{"formula": "TiHf5NbC7", "sg": "Cm, No. 8", "case": "Nb_Hf⁰ center (site 5 of 5), 42-atom host supercell", "xc": "HSE03", "N(E) within ~0.4 eV of E_F [states/eV per atom]": 0.165}
{"formula": "Ti2CoCu3Al2", "sg": "Pm", "case": "neutral Ti-on-Al antisite (5-fold site), 32-atom cell", "xc": "HSE06", "N(E) within ~0.4 eV of E_F [states/eV per atom]": 0.454}
{"formula": "Pt3Cu4Sn", "sg": "P-1", "xc": "HSE06", "N(E) within ~0.4 eV of E_F [states/eV per atom]": 0.236}
{"formula": "La2ScPdO6", "sg": "C2/m, No. 12", "case": "H_i⁰ center, 30-atom host supercell", "xc": "r²SCAN+rVV10", "remark": "doubtful: the average over energy may be far from the value at the Fermi level itself, and can even change the other way", "N(E) within ~0.4 eV of E_F [states/eV per atom]": 0.166}
{"formula": "YbCuSb", "sg": "P63/mmc, No. 194", "xc": "HSE06", "remark": "doubtful", "N(E) within ~0.4 eV of E_F [states/eV per atom]": 0.065}
{"formula": "Pt5InBi", "sg": "P4/mmm, No. 123", "case": "v_Pt⁰ center (12-fold site), 28-atom host supercell", "xc": "HSE06", "N(E) within ~0.4 eV of E_F [states/eV per atom]": 0.302}
{"formula": "Co3RuAg6Cu6", "sg": "Pm", "xc": "HSE06", "N(E) within ~0.4 eV of E_F [states/eV per atom]": 0.289, "spin polarization near E_F [%]": -18.53, "maximum site-projected spin moment [Bohr magnetons]": 2.304}
{"formula": "SrPt5", "sg": "P6/mmm, No. 191", "case": "Ni_Pt center (6-fold site), 1 out of 30", "xc": "PBEsol", "N(E) within ~0.4 eV of E_F [states/eV per atom]": 0.721}
{"formula": "BaPtCu", "sg": "P-6m2, No. 187", "case": "v_Cu⁰ center, 24-atom host supercell", "xc": "HSE06", "N(E) within ~0.4 eV of E_F [states/eV per atom]": 0.297}
{"formula": "Ta3AlB8", "sg": "P6/mmm, No. 191", "case": "O_i⁰ center, 48-atom host supercell", "xc": "optB86b-vdW", "N(E) within ~0.4 eV of E_F [states/eV per atom]": 0.232}
{"formula": "ordered Hf0.5Ti0.5Zn", "sg": "Fm-3m, No. 225", "xc": "PBEsol", "N(E) within ~0.4 eV of E_F [states/eV per atom]": 0.598}
{"formula": "Ca2MgNi2", "sg": "P4/mbm, No. 127", "xc": "HSE03", "N(E) within ~0.4 eV of E_F [states/eV per atom]": 0.504}
{"formula": "Co2In3", "sg": "P-3m1, No. 164", "case": "Fe_Co center, 1 out of 12", "xc": "PBEsol", "N(E) within ~0.4 eV of E_F [states/eV per atom]": 0.985, "spin polarization near E_F [%]": -30.97, "maximum site-projected spin moment [Bohr magnetons]": 2.392}
{"formula": "D019 MoIr3", "case": "Ni_Ir center, 1 out of 18", "xc": "PBEsol", "N(E) within ~0.4 eV of E_F [states/eV per atom]": 0.661}
{"formula": "TaSn2SSe5", "sg": "P3m1, No. 156", "case": "S_Se⁰ center (site 5 of 5), 36-atom host supercell", "xc": "r²SCAN+rVV10", "N(E) within ~0.4 eV of E_F [states/eV per atom]": 0.238}
{"formula": "Ti4Cu4Al23Ga", "sg": "Fmmm, No. 69", "xc": "HSE06", "N(E) within ~0.4 eV of E_F [states/eV per atom]": 0.252}
{"formula": "Y3Pt4Ge4", "sg": "C2/m, No. 12", "case": "v_Ge⁰ center (3-fold site), 33-atom host supercell", "xc": "r²SCAN+D3(BJ)-ATM", "N(E) within ~0.4 eV of E_F [states/eV per atom]": 0.365}
{"formula": "Fe2NiB2", "sg": "P4/mbm, No. 127", "xc": "HSE06", "N(E) within ~0.4 eV of E_F [states/eV per atom]": 0.246, "spin polarization near E_F [%]": -30.42, "maximum site-projected spin moment [Bohr magnetons]": 2.698}
{"formula": "Ca2Pt3PdSi4", "sg": "C222, No. 21", "xc": "r²SCAN+SOC", "N(E) within ~0.4 eV of E_F [states/eV per atom]": 0.398}
{"formula": "Nb2CN", "sg": "Cmc21, No. 36", "case": "As_N center, 1 out of 8", "xc": "HSE06", "N(E) within ~0.4 eV of E_F [states/eV per atom]": 0.415}
{"formula": "Pt5InGe", "sg": "P4/mmm, No. 123", "case": "Ir_Pt center (12-fold site), 1 out of 20", "xc": "HSE06", "N(E) within ~0.4 eV of E_F [states/eV per atom]": 0.389}
{"formula": "Nb5WC3", "sg": "P3m1, No. 156", "case": "C_i⁰ center, 36-atom host supercell", "xc": "r²SCAN", "N(E) within ~0.4 eV of E_F [states/eV per atom]": 0.344}
{"formula": "NbRhNi2", "sg": "Pmmn, No. 59", "xc": "r²SCAN", "N(E) within ~0.4 eV of E_F [states/eV per atom]": 0.624}
{"formula": "Sc5HfN6", "sg": "C2/m", "xc": "r²SCAN", "N(E) within ~0.4 eV of E_F [states/eV per atom]": 0.122}
{"formula": "LaY3Ni14", "sg": "R3m", "xc": "r²SCAN+rVV10", "N(E) within ~0.4 eV of E_F [states/eV per atom]": 0.836, "spin polarization near E_F [%]": -35.28, "maximum site-projected spin moment [Bohr magnetons]": 0.484}
{"formula": "niobium digermanide", "sg": "P3212, No. 153", "xc": "HISS", "N(E) within ~0.4 eV of E_F [states/eV per atom]": 0.281}
{"formula": "Ta2Co3Au2", "sg": "R-3m, No. 166", "case": "Co_i⁰ center, 28-atom host supercell", "xc": "r²SCAN+rVV10", "remark": "doubtful: the cells may be in different spin or electronic states, so their differences needn't come from the stated change", "N(E) within ~0.4 eV of E_F [states/eV per atom]": 0.553}
{"formula": "Ti6AlAs2", "sg": "P-62m, No. 189", "case": "Cd_Al center, 16.7% Cd doping", "xc": "r²SCAN", "N(E) within ~0.4 eV of E_F [states/eV per atom]": 0.591}
{"formula": "YNi2Al2", "sg": "I4/mmm, No. 139", "xc": "HSE12s", "N(E) within ~0.4 eV of E_F [states/eV per atom]": 0.591}
{"formula": "Hf2Ta3Ge4", "sg": "P21/c, No. 14", "xc": "HSE06", "N(E) within ~0.4 eV of E_F [states/eV per atom]": 0.300}
{"formula": "BaCuSnSb", "sg": "P21/m, No. 11", "case": "Cu_i⁰ center, 32-atom host supercell", "xc": "HSE06", "N(E) within ~0.4 eV of E_F [states/eV per atom]": 0.307}
{"formula": "NpCo2", "sg": "Fd-3m, No. 227", "xc": "LDA", "N(E) within ~0.4 eV of E_F [states/eV per atom]": 2.117, "spin polarization near E_F [%]": 41.34, "maximum site-projected spin moment [Bohr magnetons]": 2.090, "observed": "ordered moment 0.5 μB (powder, for Np, 5 K, polarized neutron diffraction at 60 kOe)"}